DFT (r2SCAN) predicts that C substituting for P (site 1 of 2) in MgSb2P2O10 (space group P1) (1 in 6) has a substitution energy of 5.13 eV. r²SCAN+D3(BJ) predicts that a neutral Zr antisite on the Ti site in Zr$_{2}$TiS$_{6}$ (space group P$\bar{3}$m1, no. 164) (36-atom cell) has a calculated widest gap near the Fermi level of 0.640 eV and a calculated gap between filled and empty levels of 0.640 eV. HISS+SOC predicts that Sc$_{2}$ZrCoCu$_{2}$Al$_{3}$ (space group Amm2, no. 38) has a calculated band gap of 0.00 eV. GW (G₀W₀@HSE06) predicts that a neutral Ag antisite on the Na site (site 1 of 2) in Na$_{2}$ScAgF$_{6}$ (space group R3, no. 146) (30-atom cell) has a calculated widest gap near the Fermi level of 6.578 eV and a calculated gap between filled and empty levels of 6.578 eV. r²SCAN+rVV10 predicts that a Se substitutional on Nb in rhombohedral potassium metaniobate (1 in 9) has a substitution energy of 9.47 eV. DFT (r2SCAN) gives a (100)-oriented TaAlB surface (space group Cmcm, no. 63) (9.9 Å film) a mean distance to the nearest neighbour of 2.201 Å, a distance between the film's outermost nuclei of 8.417 Å and a shortest distance between two atoms of 1.696 Å. DFT (r2SCAN) gives Y$_{3}$Cu$_{4}$Si$_{3}$Ge (space group Imm2, no. 44) a formation energy of -0.69 eV/atom. HSEsol predicts that the (001) surface of InAlSe2 (space group C2/c) (7.4 Å film) has a calculated band gap of 1.99 eV. DFT (r2SCAN) gives a (0001)-oriented D024 ZrPt$_{3}$ surface (space group P6$_{3}$/mmc, no. 194) (16.2 Å film) a density of states within about 0.2 eV of the Fermi level of 0.366 states/eV per atom. DFT (LDA) predicts that ordered Sn$_{0.5}$Ge$_{0.5}$TeS (space group C2, no. 5) (remark: doubtful: the gap is so narrow that the bands may be inverted) has a mean electron effective mass of 0.24 m_e. DFT (r2SCAN) predicts that a Co substitutional on Ni in MgNi$_{2}$In$_{4}$ (space group R$\bar{3}$m, no. 166) (1 in 8) has a density of states within about 0.4 eV of the Fermi level of 0.500 states/eV per atom. DFT (r2SCAN) predicts that NbC (space group P-6m2) has a volume of 11.6 Å³/atom. When NbC (Fm-3m) is measured, the volume is 11.16 Å³/atom (diffraction). DFT (LDA) predicts that a Bi substitutional on Sb in Ca$_{6}$PdSb$_{2}$ (space group P$\bar{6}$2m, no. 189) (1 in 6) (remark: doubtful: it includes the strain energy of another functional's geometry) has a substitution energy of 0.36 eV. HISS predicts that the (10-10) surface of Sc3Ir2Co (space group P-3m1) (11.6 Å film) has a calculated band gap of 0.00 eV. HSEsol gives NpB12 (space group Fm-3m) a density of states within about 0.4 eV of the Fermi level of 0.093 states/eV per atom, a spin polarisation near the Fermi level of -13.25 % and a largest spin moment on one atom of 2.926 μB. rVV10 predicts that a 2D form of WSTe (space group Pm, no. 6) (1 layer) has a cleavage energy of 0.46 J/m2. DFT (LDA) predicts that a neutral Sc antisite on the Hf site in Sc$_{3}$HfZn$_{4}$ (space group P4/mmm, no. 123) (32-atom cell, from the pure elements) (remark: doubtful: it includes the strain energy of another functional's geometry) has a formation energy of -0.36 eV. DFT (PBEsol) gives Zr$_{2}$PdAl$_{2}$ (space group P4/mbm, no. 127) a lowest optical phonon at the zone centre (negative if imaginary) of 56.53 cm⁻¹. BEEF-vdW predicts that a (010)-oriented Co$_{3}$Si surface (space group Cmcm, no. 63) (11.0 Å film) has a density of states within about 0.2 eV of the Fermi level of 0.902 states/eV per atom, a spin polarisation near the Fermi level of -39.15 % and a largest spin moment on one atom of 1.768 μB. hybrid DFT (HSE06) gives a neutral Y vacancy in Sr$_{3}$MgY$_{3}$S$_{8}$ (space group R$\bar{3}$m, no. 166) (30-atom cell) a density of states within about 0.4 eV of the Fermi level of 0.195 states/eV per atom. optPBE-vdW predicts that a neutral Ni vacancy (site 2 of 2) in PtNi6Ge (space group P-6m2) (24-atom cell, from the pure elements) (remark: doubtful: it includes the strain energy of another functional's geometry) has a formation energy of 0.70 eV. DFT (r2SCAN) predicts that a (010)-oriented MnPt$_{6}$Zn$_{5}$ surface (space group Cmmm, no. 65) (18.1 Å film) (remark: not the ground state) has a net magnetic moment of 0.38 μB/atom. DFT (LDA) predicts that a Ga substitutional on Ti in CaTi$_{2}$O$_{4}$ (space group Cmcm, no. 63) (1 in 12) (remark: doubtful: it includes the strain energy of another functional's geometry) has a substitution energy of 3.53 eV. r²SCAN+D3(BJ) gives a Sn substitutional on P in copper selenophosphate (space group I$\bar{4}$2m, no. 121) (1 in 5) a substitution energy of -1.00 eV. DFT (LDA) predicts that a (100)-oriented Ag$_{3}$PSe$_{4}$ surface (space group Pmn2$_{1}$, no. 31) (7.8 Å film) (remark: doubtful: it includes the strain energy of another functional's geometry) has a surface energy of 0.39 J/m2. SCAN+rVV10 predicts that the (110) surface of RuO2 (space group P42/mnm) (15.8 Å film) (remark: doubtful: it includes the strain energy of another functional's geometry) has a surface energy of 1.69 J/m2. hybrid DFT (HSE06) predicts that KNaSmNbO$_{5}$ (space group P4/nmm, no. 129) has a largest spin moment on one atom of 4.987 μB. DFT (PBEsol) predicts that a (110)-oriented CaZnSn surface (space group F$\bar{4}$3m, no. 216) (4.7 Å film) has a surface energy of 0.84 J/m2. HSE12s predicts that the (100) surface of FePd2Ni5 (space group I4/mmm) (7.3 Å film) has a net magnetic moment of 1.04 μB/atom. DFT (r2SCAN) predicts that a neutral Sr-on-Ca antisite in SrCaNI (space group R3m) (28-atom cell, from the pure elements) has a formation energy of 0.16 eV. SevenNet-l3i5 (machine-learned potential) gives the (100) surface of dysprosium copper silicide DyCu₂Si₂ (space group I4/mmm) (film 7.8 angstroms in thickness) a surface energy of 1.50 J/m2. DFT (r2SCAN) gives YScAgZn (space group F$\bar{4}$3m, no. 216) a density of states within about 0.2 eV of the Fermi level of 0.729 states/eV per atom and a mean Fermi velocity of 4.282 10⁵ m/s.